DFT results

DFT (PBEsol) predicts that KFe2Se3 [Cmcm] has an electronic DOS in a window of about ±0.4 eV centered on the Fermi energy of 0.738 states/eV per atom, a spin polarisation in the vicinity of the Fermi level of 19.56 % and a largest local magnetic moment (spin contribution) of 2.445 Bohr magnetons. Experiment gives it an ordered moment of 2.1 μB (for Fe, 5 K, neutron powder diffraction).

DFT (LDA) predicts that BAs [P-6m2, No. 187] has an atomic volume of 18 Å³/atom. As measured, BAs (F-43m) has a volume of 13.63 Å³/atom (diffraction).

DFT (PBEsol) predicts that intermetallic LiCaMg2 [P4/mmm, No. 123] ((001)-plane biaxial strain: +2.4%) (remark: doubtful) has an E_strain of 3.951 meV/atom.

PET-OMat-S (machine-learned potential) predicts that Ru2Ir5Co5 [P3m1] has an elastic stiffness c44 of 99.82 GPa, an isotropic Poisson ratio (VRH) of 0.275, a polycrystalline longitudinal elastic wave velocity v_l of 5.167 km s⁻¹, an isotropic aggregate V_S of 2.878 km s⁻¹ and a Θ_D (elastic) of 405.0 K.

B3PW91 predicts that SnGeTe2 [Cm, No. 8] has a theoretical bandgap energy of 0.9 eV.

DFT (PBEsol) predicts that AlIn3NSb3 [R3m, No. 160] has a heat of formation of 0.0 eV atom⁻¹.

DFT (PBE) gives intermetallic MgPd3 [Cmmm, No. 65] (-3.6% axial strain in the [001] direction) a length of lattice vector a of 5.703 Å, a b-axis length of 7.626 Å, a c lattice constant of 2.841 Å, a density of 9.232 g/cm³, a mean nearest-neighbor separation of 2.772 Å and a min. Mg–1NN distance of 2.772 Å.

PET-MAD-S 1.6 (machine-learned potential) predicts that tantalum vanadium nitride (Ta5VN6) [P-6, No. 174] has a softest optical mode frequency at q = 0 (negative if unstable) of 157.1 cm-1.

PBE+D3(BJ) predicts that Al2AsPO8 [P222, No. 16] ((100)-plane biaxial strain: -1.6%) has a distance from phosphorus to the furthest atom in its first coordination sphere of 1.571 Å and a perpendicular strain ε_⊥ along the (100) normal of 0.106 %.

DFT (PBE) gives Fe [Fd-3m, No. 227] a density of 7.679 g/cm³, a mean nearest-neighbor separation of 2.474 Å, a length of lattice vector a of 6.618 Å and an average distance from the Fe site to the atoms in its nearest-neighbour shell of 2.588 Å. Experiment gives Fe (cubic) a density of 7.87 g/cm³.

PET-MAD-S 1.6+D3(BJ) (machine-learned potential) predicts that indium aluminum arsenide (In4AlAs5) [R3m, No. 160] has a Voigt–Reuss–Hill shear modulus of 26.87 GPa, a Hill Young's modulus E_H of 70.24 GPa, an elastic stiffness c11 of 101.9 GPa, an elastic stiffness c12 of 43.20 GPa, an elastic stiffness c13 of 35.38 GPa and an elastic stiffness c33 of 114.4 GPa.

DFT (LDA) gives an ultrathin sheet of tantalum tungsten selenide (TaWSe4) a workfunction of 5.7 eV.

DFT (PBE) gives HfNbN2 [P-6m2] an atomic volume of 11 Å³/atom.

GW (G₀W₀@PBEsol) gives yttrium scandium indium nitride (YScInN3) [I4mm, No. 107] ((100)-plane biaxial strain: +2%) a theoretical min. direct gap of 1.326 eV.

DFT (r2SCAN) predicts that Zr2N2S [P63/mmc] (-3% uniaxial strain along [1-100]) has a hole effective mass (harmonic mean over directions) of 0.481 m0, an E_strain of 8.044 meV/atom and an axial stress under uniaxial loading (tensile positive) of -5.803 GPa.

LAK gives an ultrathin sheet of BiSbTe3 (remark: doubtful) an ionization potential (IP) of 5.2 eV.

HSE06@PBE gives Ga2CS [P3m1, No. 156] ((0001)-plane biaxial strain: +3%) a theoretical min. direct gap of 1.643 eV.

DFT (PBEsol) gives β-quartz GeO2 (remark: without LO-TO splitting) a top zone-centre optical mode of 1004 cm-1. Measurements on GeO2 (rutile-type, P42/mnm) find a highest zone-centre phonon of 873 cm⁻¹ (300 K, micro-Raman spectroscopy).

PET-OMat-S (machine-learned potential) predicts that intermetallic CsK [Pm-3m, No. 221] ((001)-plane biaxial strain: -2%) has a softest optical mode frequency at q = 0 (negative if unstable) of 46.67 cm-1.

rVV10 gives a sheet of W4STe7 an electronic DOS in a window of about ±0.2 eV centered on the Fermi energy of 0.186 states/eV per atom.

DFT (PBEsol) predicts that HfZrTi2O8 [Imm2] (+0.8% biaxial strain in the (001) plane) has a distance from hafnium to the furthest atom in its first coordination sphere of 2.086 Å and a perpendicular strain ε_⊥ along the (001) normal of -0.465 %.

HSEsol gives Ba2TiSnO6 [Fm-3m] a theoretical min. direct gap of 4.675 eV.

PET-OMat-S (machine-learned potential) predicts that MgCd3Se2Te2 [P3m1, No. 156] has an atomic volume of 32 Å³/atom.

SevenNet-l3i5 (machine-learned potential) predicts that RuAl [Pm-3m] (on the lattice of NiAl) has a polycrystalline longitudinal elastic wave velocity v_l of 7.276 km s⁻¹, an isotropic aggregate V_S of 3.634 km s⁻¹ and a Θ_D (elastic) of 529.9 K.

DFT (r2SCAN) predicts that 2H-Ag (remark: without LO-TO splitting) has a top zone-centre optical mode of 167 cm-1.

GFN1-xTB (tight binding) predicts that Ge9C [R3m, No. 160] has a softest optical mode frequency at q = 0 (negative if unstable) of 32.04 cm-1.

DFT (r2SCAN) gives intermetallic VAl2 [P6/mmm, No. 191] an atomic volume of 14 Å³/atom.

SevenNet-l3i5 (machine-learned potential) predicts that SnGeS3Se [P1, No. 1] ((001)-plane biaxial strain: +1.5%) has an atomic volume of 30 Å³/atom.

DFT (PBE) predicts that titanium niobium nitride (TiNbN2) [P4/mmm, No. 123] ((001)-plane biaxial strain: -1.6%) has a theoretical bandgap energy of 0.0 eV.

DFT (PBEsol) predicts that hafnium tungsten nitride (HfWN2) [P-6m2, No. 187] has an atomic volume of 11 Å³/atom.

DFT (PBE) gives Sr2MgWO6 [I4/m] (-3.6% biaxial strain in the (001) plane, other dimensions held) a softest optical mode frequency at q = 0 (negative if unstable) of 94.52 cm-1, a relative permittivity ε_r (electronic contribution, averaged over directions) of 4.405, a zero-frequency electronic refractive index (directional average) of 2.099 and a birefringence (n_e − n_o) of 0.022.

PBEsol+D3(BJ) gives Ga3NPAs [Imm2, No. 44] a theoretical bandgap energy of 0.0 eV.